Calculations on YAl2N3 (space group Cmc2_1) (-1% [010] uniaxial strain) with PBEsol yield a directionally averaged hole effective mass (harmonic mean) of 1.226 mₑ, an energy difference ΔE with respect to the unstrained lattice of 0.653 meV per atom and an axial stress under uniaxial loading (tensile positive) of -1.633 GPa.
With PBE, we obtain for Pb8SeTe7 (space group C2/m) (+1.6% [010] uniaxial strain, lateral dimensions fixed) a ⟨dNN⟩ of 3.241 Å, a minimum distance from Pb to its nearest neighbors of 3.154 Å and a maximum first-shell Pb–neighbour separation r_max of 3.325 Å.
With PBE, we obtain for In2Ga2PSb3 (space group R3m) a near-Fermi-level density of states (DOS, window half-width ≈ 0.2 eV) of 0.089 states/eV per atom.
Calculations on Ga3Al3As5Sb (space group Cm) ((001)-plane biaxial strain: +2%) with MACE-MPA-0+D3(BJ) (machine-learned potential) yield an energy difference ΔE with respect to the unstrained lattice of 8.609 meV per atom and a ⟨σ∥⟩ (tension positive) of 2.816 GPa.
Calculations on Ca2OF2 (space group Cmmm) (external pressure of 3 GPa) with PBE+D3 yield a cell volume per atom of 14 Å³ per atom.
With PET-OMat-S (machine-learned potential), we obtain for SnVN2 (space group R-3m) a cell volume per atom of 12 Å³ per atom.
With PBE, we obtain for an atomically thin sheet of CuNi2I6 a WF of 5.4 eV.
Calculations on ZrO2 (space group P42/nmc) with AM05 yield a formation energy of -3.5 eV atom⁻¹. In the lab, ZrO2 (phase not stated) shows a formation enthalpy of -1086 kJ/mol (298 K).
Calculations on Fe2Pt3CoNi2 (space group Pmm2) with PBEsol yield a near-Fermi-level density of states (DOS, window half-width ≈ 0.2 eV) of 0.718 states/eV per atom, a spin polarization near the Fermi level of -42.30 % and a maximum local spin moment of 3.006 Bohr magnetons.
Calculations on SnSiGe2 (space group P31m) ((0001)-plane biaxial strain: -1.5%) with GFN1-xTB (tight binding) yield an energy difference ΔE with respect to the unstrained lattice of 4.394 meV per atom and a ⟨σ∥⟩ (tension positive) of -1.778 GPa.
Calculations on an atomically thin sheet of SnPbSSe with PBE (remark: doubtful) yield an ionization energy of 3.8 eV.
With PBEsol, we obtain for clinoenstatite (magnesium metasilicate) (space group P2_1/c) ((010)-plane biaxial strain: -0.8%) a calculated electronic band gap of 4.7 eV. When unstrained MgSiO3 (enstatite, Pbca) is measured, the band gap is 8.8 eV (300 K, normal-incidence specular reflectance).
Calculations on Sn4Ge3C (space group P-43m) with PBEsol yield a ρ of 5.865 g cm⁻³, a ⟨dNN⟩ of 2.413 Å, an a-axis length of 5.843 Å and a mean radius of the first coordination shell around the tin site of 2.289 Å.
Calculations on YAlO3 (space group R32) (+2.4% uniaxial strain along [1-100], other dimensions held) with r2SCAN yield a lowest optical phonon frequency at Γ (imaginary shown as negative) of 120.7 cm^-1.
With PBE+D3(BJ), we obtain for TaTe2 (tantalum(IV) telluride) (space group R3m) a cell volume per atom of 26 Å³ per atom. Measurements on TaTe2 (C2/m) find a volume of 26.32 Å³/atom (diffraction).
Calculations on La2ScInO6 (space group P4/mmm) with PBEsol yield a cell volume per atom of 14 Å³ per atom.
With PBEsol, we obtain for rhombohedral perovskite lanthanum chromium oxide a maximum local spin moment of 2.529 Bohr magnetons. Measurements on LaCrO3 (Pnma) find an ordered moment of 2.8 μB (powder, for Cr, neutron diffraction).
With TPSS, we obtain for ZnTe (zinc telluride) (space group Cmcm) a calculated electronic band gap of 0.0 eV. In experiments on ZnTe (F-43m), the band gap is 2.26 eV.
Calculations on InAg3Se2 (space group Pmmm) with r2SCAN (remark: doubtful: the k-mesh, or the interpolation on it, may be too coarse) yield a near-Fermi-level density of states (DOS, window half-width ≈ 0.2 eV) of 0.370 states/eV per atom.
With RPBE, we obtain for TiTaNbC3 (space group I4mm) ((001)-plane biaxial strain: +1.6%) a near-Fermi-level density of states (DOS, window half-width ≈ 0.2 eV) of 0.347 states/eV per atom, an energy difference ΔE with respect to the unstrained lattice of 10.66 meV per atom and a ⟨σ∥⟩ (tension positive) of 9.921 GPa.
With r2SCAN+D4, we obtain for MgCd2SeTe2 (space group Cm) a directionally averaged hole effective mass (harmonic mean) of 0.322 mₑ.
Calculations on ZrSi (zirconium monosilicide) (space group Cmmm) with LDA yield a near-Fermi-level density of states (DOS, window half-width ≈ 0.2 eV) of 0.462 states/eV per atom.
Calculations on SnPSe3 (space group P21/c) (-3% uniaxial strain along [100]) with HSEsol yield a calculated direct band gap of 1.953 eV. In experiments on unstrained SnPSe3 (P21/c), the band gap is 1.73 eV (single crystal).
Calculations on PdS2 (space group Pa-3) (on the lattice of PdSe2) with r2SCAN+rVV10 yield a near-Fermi-level density of states (DOS, window half-width ≈ 0.4 eV) of 0.604 states/eV per atom.
Calculations on Mg2AsBr (space group R3m) with vdW-DF-cx (remark: without LO-TO splitting) yield a top zone-centre optical mode of 333 cm^-1.
With PBE+D3(BJ), we obtain for ReWS4 (space group P-6m2) (constrained to the TaWS4 lattice) a near-Fermi-level density of states (DOS, window half-width ≈ 0.2 eV) of 0.484 states/eV per atom, a spin polarization near the Fermi level of 17.36 % and a maximum local spin moment of 0.400 Bohr magnetons.
Calculations on IrCo2Si6 (space group P-3m1) with r2SCAN yield a near-Fermi-level density of states (DOS, window half-width ≈ 0.2 eV) of 0.292 states/eV per atom.
Calculations on GaAl2N3 (space group Cm) (ordering with Cm symmetry, 44% of pairs unlike) with r2SCAN yield a formation energy of -1.3 eV atom⁻¹.
Calculations on HgZn5STe5 (space group P3m1) with r2SCAN yield a formation energy of -0.5 eV atom⁻¹.
With PBE, we obtain for hexagonal-diamond germanium (space group P6_3/mmc) ((0001)-plane biaxial strain: +1.5%) a lowest optical phonon frequency at Γ (imaginary shown as negative) of 52.52 cm^-1.
Calculations on MoSi2-type TaNi2 (external pressure of 15 GPa) with PBEsol yield a near-Fermi-level density of states (DOS, window half-width ≈ 0.2 eV) of 0.438 states/eV per atom and an average Fermi velocity of 4.224 10⁵ m/s.
With PBEsol, we obtain for InAl3As4 (space group P2/m) a calculated electronic band gap of 0.0 eV.